Cu2GeTe2Se (Cmc21)
functional: the study of doping limits (r2SCAN, against HSE06's band edges)
E$_{CBM}$ − E$_{pin}$ for n-type doping: 0.00 eV
p-type pinning energy relative to the VBM: -0.55 eV

Ni$_8$Zn (#139)
functional: r2SCAN+rVV10
crystallographic density D$_x$: 9.32 g/cm³
energy relative to the most stable decomposition products: 22 meV per atom
cohesive energy E$_c$: 4.59 eV/atom
N(E$_F$): 1.09 per eV per atom

Hf$_4$BN$_3$ (#221)
functional: r2SCAN, quasi-harmonic to first order
mean linear thermal expansion coefficient at room temperature from r2SCAN: 6.6 ×10⁻⁶ K⁻¹
r²SCAN mean coefficient of linear thermal expansion (CLTE) between 300 and 1000 K: 7.7 ×10⁻⁶ K⁻¹
r2SCAN Grüneisen parameter γ at room temperature: 1.81
isochoric temperature derivative of pressure at room temperature from r2SCAN: 4.89 MPa/K

AuSeO3 (P-1)
functional: r2SCAN+D4
magnetic moment: 0.00 μB/atom

MgZr$_8$ (#63)
functional: r²SCAN
crystallographic density D$_x$: 5.98 g/cm³
energy relative to the most stable decomposition products: 50 meV per atom
cohesive energy E$_c$: 5.20 eV/atom
N(E$_F$): 0.84 per eV per atom

Cu$_3$Ag$_2$ (#129)
functional: r²SCAN
modulus of rigidity: 31 GPa
E-modulus: 86 GPa

Zn$_3$WN$_4$ (#31)
functional: DFT-LDA
ΔE$_f$: -0.49 eV/atom

(112) Ni$_5$SiB surface (#125), treated as non-magnetic
functional: r²SCAN
electron work function: 4.77 eV

ordered ZnTe$_{0.75}$Se$_{0.25}$ (#215), Na$_\text{i}$ center
functional: a hydrogen-like model (on r2SCAN+rVV10's band mass)
remark: a hydrogen-like estimate
donor ionization energy ΔE$_D$ from the conduction band edge: 0.02 eV
distance of the deepest charge transition level from the closer band edge: 0.02 eV

YBiV2O8 (I-4m2)
functional: HSE
calculated minimum direct band gap: 4.51 eV
crystallographic density D$_x$: 5.31 g/cm³
energy relative to the most stable decomposition products: 5 meV per atom
experimental value: Bi0.5Y0.5VO4 (alloy, I41/amd): band gap 2.7 eV (diffuse reflectance onset)

1T-NiTe2 (P-3m1), (0001) surface, no spin
functional: optB86b-vdW
γ$_{surf}$: 0.37 J/m^2

Pb$_4$TiO$_{10}$ (#2)
functional: HSE
calculated minimum direct band gap: 1.46 eV
calculated band gap with SOC: 1.50 eV
crystallographic density D$_x$: 8.79 g/cm³
energy relative to the most stable decomposition products: 43 meV per atom

Zr7Pd3 (P63mc)
functional: r²SCAN
atomic volume: 21.3 Å³/atom

Al$_2$Te$_5$ (#12)
functional: r2SCAN+rVV10
crystallographic density D$_x$: 5.03 g/cm³
energy relative to the most stable decomposition products: -9 meV per atom
cohesive energy E$_c$: 3.22 eV/atom

FeVMoO$_7$ (#2)
functional: r2SCAN+U
crystallographic density D$_x$: 3.63 g/cm³
energy relative to the most stable decomposition products: 7 meV per atom

Ti2Si (I4/mcm), (201) surface
functional: DFT-LDA
electron work function: 3.96 eV